Calculated properties

Calculations on NiMnF6 (R-3) with r²SCAN+U yield a net spin moment of 0.62 μ_B/atom. In experiments on NiMnF6 (R-3), the saturation moment per atom is 0.569 μB (LiSbF6 type, 4.2 K, magnetization vs 1/H). With r2SCAN, we obtain for P3Pd9Sn2Sr (P6_3/mmc, hexagonal) a ΔHf of -0.63 eV atom⁻¹. With HSE06, we obtain for Ba2HO3Sc (I4mm, tetragonal) a calculated Eg^dir of 5.12 eV. Calculations on Hf10In3Sb3 (P-62m) with r2SCAN yield a ΔHf of -0.40 eV atom⁻¹. With a calculation of effective masses (r²SCAN on HSE06's structure, without spin-orbit coupling), we obtain for cubic cadmium peroxide (Pa-3, cubic) a minimum eigenvalue of the hole effective-mass tensor of 1.24 m0, a largest principal effective mass of holes of 1.24 m0, a separation ΔE between the top valence band and the next lower band at the hole band edge of 0.00 eV, a minimum energy separation to the next conduction band for states near the CBM of 1.42 eV, a minimum energy spacing between the highest and second-highest valence bands near the band edge of 0.00 eV and an absolute CBM offset between spin channels of 0.00 eV. Calculations on BiCuO2 (R-3m, rhombohedral) with HSE06 yield an optical permittivity ε_opt of 5.34, a min. optical phonon freq. (Γ point) of -50 cm-1 and a highest Γ-point phonon frequency including LO–TO splitting of 672 cm-1. Calculations on Ba3SnS4 (R3m) with r²SCAN, of the electrons alone, at long wavelengths yield a refractive index of 2.291 and a Δn of 0.022. With r²SCAN+rVV10, we obtain for Ag2ClGaS2 (Cmc2_1, orthorhombic) a D_calc of 4.90 g/cc, an energy relative to competing phases of 21 meV/atom and an atomisation energy per atom of 3.42 eV atom⁻¹. With r²SCAN, of the electrons alone, at long wavelengths, we obtain for Ba2LuTaO6 (Fm-3m) a refractive index of 2.080 and a Δn of 0.000. With r2SCAN, we obtain for Ca3N2 (R-3c) an average electron effective mass of 0.31 m0. Calculations on Ba2H3NO6 (P-62m, hexagonal) with G₀W₀@r²SCAN (with r²SCAN's spin-orbit coupling added) yield a calculated lowest direct energy gap at the G0W0 level including spin–orbit interaction of 6.49 eV and a calculated Eg,dir − Eg (G0W0+SOC) of 0.00 eV. Calculations on Ba3K6P4 (R3m, rhombohedral) with PBEsol, quasi-harmonic to first order yield a direction-averaged linear CTE at room temperature from PBEsol of 27.3 ×10⁻⁶ K⁻¹, a GGA-PBEsol mean Grüneisen coefficient at room temperature of 1.46 and an isochoric thermal pressure coefficient at room temperature calculated with the PBEsol functional of 1.83 MPa/K. Calculations on alpha-LiFeO2-type lithium indium oxide with PBE yield a calculated bandgap of 1.80 eV. Measurements on it find a band gap of 4.0 eV (tetragonal, powder, UV-vis diffuse reflectance). With HSE06, we obtain for Ba2Se4Zr (I4/mmm, tetragonal) a calculated Eg^dir of 1.09 eV. Calculations on AlBaF6Li (F-43m, cubic) with r2SCAN yield an average volume per atom of 13.2 Å^3/atom. Experiment gives AlBaF6Li (P21/c) a volume of 12.84 Å³/atom (296 K, diffraction). Calculations on C2Lu2O7 (P4_2/m, tetragonal) with r²SCAN, of the electrons alone, at long wavelengths yield a refractive index of 1.628 and a Δn of 0.026. With r2SCAN, we obtain for Ni3Pd3Ge2As (P-62m) an energy relative to competing phases of 19 meV/atom. With G₀W₀@r²SCAN (with r²SCAN's spin-orbit coupling added), we obtain for AgBaFSe (P4/nmm, tetragonal) a calculated lowest direct energy gap at the G0W0 level including spin–orbit interaction of 2.58 eV and a calculated Eg,dir − Eg (G0W0+SOC) of 0.00 eV. With r²SCAN with independent particles and HSE06's gap, we obtain for Ag2CdGeS4 (Pmn21) a theoretical maximum solar cell efficiency for a film 50 nm thick of 7.8 %. With the Bethe-Salpeter equation (on r²SCAN's bands), we obtain for Ge2O6Ti (P-31m, trigonal) a lowest singlet exciton binding energy from the Bethe–Salpeter equation of 0.730 eV, a splitting between the lowest singlet and the lowest bright exciton of 87 meV, a total oscillator strength f_tot of the first bright exciton of 0.72 per nm³ and an E(S1) − E(T1) of 119.6 meV. Calculations on Na2CdSnTe4 (I-42m) with r²SCAN+rVV10 yield a net spin moment of 0.00 μ_B/atom. With HSE06, we obtain for Br3CuI3Li5 (P31m, trigonal) a calculated bandgap of 4.28 eV. Calculations on Cl3HK6 (R3m, rhombohedral) with r²SCAN+rVV10 yield an average volume per atom of 36.5 Å^3/atom. With at 0 K, r²SCAN, we obtain for H3I3OPb (R3c, rhombohedral) a largest component of the clamped Pockels tensor of 15.93 pm/V, a max. n³r^S of 160.1 pm/V and a clamped (n³r/ε)_max with ε along the field of 7.32 pm/V. Calculations on AuC4N4Tl (C2/m, monoclinic) with DD-r²SCANH with spin-orbit coupling yield an offset of the lowest direct gap above the band gap computed with DD-r²SCANH of 0.22 eV. With r2SCAN, we obtain for GaInPt (P4/nmm, tetragonal) a ΔHf of -0.60 eV atom⁻¹. Calculations on β-gallium(II) selenide (P6_3/mmc, hexagonal) with r²SCAN+rVV10 yield a DOS effective mass of electrons mde of 0.60 m0, an electron effective mass in the lightest direction of 0.29 m0, an electron effective mass in the heaviest direction of 0.45 m0, an energy separation to the next conduction band at the CBM of 0.84 eV, a m*_DOS,h of 0.73 m0 and a minimum eigenvalue of the hole effective-mass tensor of 0.15 m0. In the lab, it shows an electron mass of 1.6 m_e (hexagonal, along c) and a hole mass of 0.2 m_e (hexagonal, along c). Calculations on Zr2CoIrBi2 (P-4m2) with r²SCAN+rVV10 yield a net spin moment of 0.00 μ_B/atom. With a calculation of effective masses (r²SCAN on HSE06's structure, without spin-orbit coupling), we obtain for ordered Ba0.5Sr0.5O (Pmmn, orthorhombic) a minimum eigenvalue of the hole effective-mass tensor of 0.35 m0, a separation ΔE between the top valence band and the next lower band at the hole band edge of 0.36 eV, a minimum energy separation to the next conduction band for states near the CBM of 0.00 eV, a minimum energy spacing between the highest and second-highest valence bands near the band edge of 0.12 eV, an absolute CBM offset between spin channels of 0.00 eV and an energy separation between the VBM and the opposite-spin valence band edge of 0.00 eV. With r²SCAN+rVV10, we obtain for O7Se2W (P1, triclinic) a D_calc of 5.39 g/cc, an energy relative to competing phases of 63 meV/atom and an atomisation energy per atom of 4.70 eV atom⁻¹. Calculations on zinc orthoborate (C2/c, monoclinic) with r2SCAN yield a DOS effective mass of electrons mde of 0.45 m0, an electron effective mass in the lightest direction of 0.44 m0, an electron effective mass in the heaviest direction of 0.49 m0, an energy separation to the next conduction band at the CBM of 1.65 eV, a m*_DOS,h of 3.47 m0 and a minimum eigenvalue of the hole effective-mass tensor of 1.39 m0. With r2SCAN, we obtain for I2O5 (C2) a D_calc of 5.20 g/cc, an energy relative to competing phases of 38 meV/atom and an atomisation energy per atom of 2.57 eV atom⁻¹. Measurements on I2O5 (P21/c) find a density of 4.98 g/cm³ (298 K).